Computed values

According to PBEsol+DMFT at 600 K with a fixed double counting, paramagnetic, H<sub>3</sub>NTi<sub>4</sub> (space group R-3m, no. 166) has a band gap of the paramagnetic state from DMFT of 0.0 eV, a mass renormalisation factor within DMFT of 1.2, a DMFT Sommerfeld coefficient per mole of formula units of 17.5 mJ/(mol K²), a maximum DMFT instantaneous local moment √⟨m_z²⟩ of 1.63 μ_B and a largest persistent on-site moment along one axis in the paramagnetic DMFT solution of 0.2 μ_B.
At the DFT-PBE level, KTlLu2O4 (space group R-3m) shows a magnetic moment of 0.00 μB per atom.
At the HSE06+D3 level, As<sub>2</sub>SSe<sub>2</sub> (space group P2<sub>1</sub>/c, no. 14) shows a ΔE<sub>f</sub> of -0.13 eV atom⁻¹.
At the DFT-PBEsol level, Ba2ZnWO6 (space group Fm-3m) shows a crystal density of 7.81 g/cc.
According to r2SCAN+U, Cs3CoO3(O2) (space group Imma) has a largest atomic magnetic moment of 2.83 μ_B, a μ<sub>0M</sub> of 0.00 T and a FM stabilisation energy against the most favourable competing order of -284 meV per magnetic atom.
At the DFT-r2SCAN level, 4H hexagonal perovskite BaCrO<sub>3</sub> shows a mean atomic volume of 12.8 Å3/atom.
According to r2SCAN+D4, CuSTeY (space group Pnma, no. 62) has a mean atomic volume of 24.2 Å3/atom.
According to r2SCAN+U, CdZrF<sub>6</sub> (cadmium hexafluorozirconate) (space group Fm-3m, no. 225) has a crystal density of 3.48 g/cc and an energy relative to competing phases of 29 meV per atom.
According to DFT-r2SCAN, Rb2SrTa2O7 (space group I4/mmm) has a crystal density of 6.74 g/cc, an energy relative to competing phases of -65 meV per atom and an energy of cohesion of 6.24 eV atom⁻¹.
According to DFT-r2SCAN, HgCr<sub>2</sub>Se<sub>4</sub> (mercury chromium selenide) (space group P6<sub>3</sub>mc, no. 186) has a magnetic moment of 0.86 μB per atom. When HgCr2Se4 (spinel, Fd-3m) is measured, the saturation moment per atom is 0.806 μB.
At the DFT-r2SCAN level, B<sub>6</sub>Mn<sub>7</sub>W<sub>2</sub> (space group P-42<sub>1</sub>m, no. 113) shows a magnetic moment of 0.96 μB per atom.
At the r2SCAN+rVV10 level, MnS (manganese sulfide) (space group R-3m, no. 166) shows a magnetic moment of 0.00 μB per atom.
According to DFT-r2SCAN, CaGa<sub>4</sub>Ir<sub>4</sub> (space group I4/mmm, no. 139) has a mean atomic volume of 16.4 Å3/atom.
At the DFT-r2SCAN level, Ag<sub>2</sub>CuRb<sub>3</sub>Sb<sub>2</sub> (space group C2/m, no. 12) shows a magnetic moment of 0.00 μB per atom.
At the DFT-HSE06 level, Li<sub>2</sub>SrGeO<sub>4</sub> (lithium strontium germanate) (space group Ama2, no. 40) shows a ΔE<sub>f</sub> of -2.29 eV atom⁻¹.
According to DFT-r2SCAN, Cu2Co(CN)3 (space group Cmc21) has a ΔE<sub>f</sub> of 0.42 eV atom⁻¹.
At the r2SCAN+U level, MnO<sub>6</sub>Sr<sub>2</sub>Ti (space group P4/mmm, no. 123) shows a largest atomic magnetic moment of 2.54 μ_B, a μ<sub>0M</sub> of 0.00 T and a FM stabilisation energy against the most favourable competing order of -41 meV per magnetic atom.
According to DFT-r2SCAN, La3Co2Sn7 (space group Cmmm) has a mean atomic volume of 24.7 Å3/atom. In experiments on it, the volume is 24.28 Å³/atom (diffraction).
According to r2SCAN+U+rVV10, H<sub>3</sub>MnO<sub>4</sub>Tl (space group C2, no. 5) has a ΔE<sub>f</sub> of -1.26 eV atom⁻¹.
At the r2SCAN+rVV10 level, PbEu3Se4 (space group Pmmm) shows a mean atomic volume of 28.6 Å3/atom.
According to r2SCAN+rVV10, Bi (bismuth) (space group C2/c, no. 15) has a crystal density of 10.48 g/cc, an energy relative to competing phases of 85 meV per atom, an energy of cohesion of 2.46 eV atom⁻¹ and an electronic DOS g(E<sub>F</sub>) of 0.41 per eV per atom. Measurements on Bi (R-3m) find a cohesive energy of 2.18 eV per atom (0 K). Measurements on Bi (rhombohedral, R-3m) find a density of 9.78 g/cm³ (293 K).
At the DFT-PBE level, Mg<sub>3</sub>Pd (space group Cmcm, no. 63) shows a mean atomic volume of 20.2 Å3/atom. Experimentally, Mg3Pd (P63cm) has a volume of 19.39 Å³/atom (293 K, diffraction).
According to DFT-r2SCAN, Br<sub>8</sub>Li<sub>6</sub>Pd (space group Pmmm, no. 47) has a magnetic moment of 0.00 μB per atom.
At the DFT-r2SCAN level, Sr2TaMoO6 (space group P21/m) shows a theoretical E<sub>g</sub>^dir of 1.32 eV.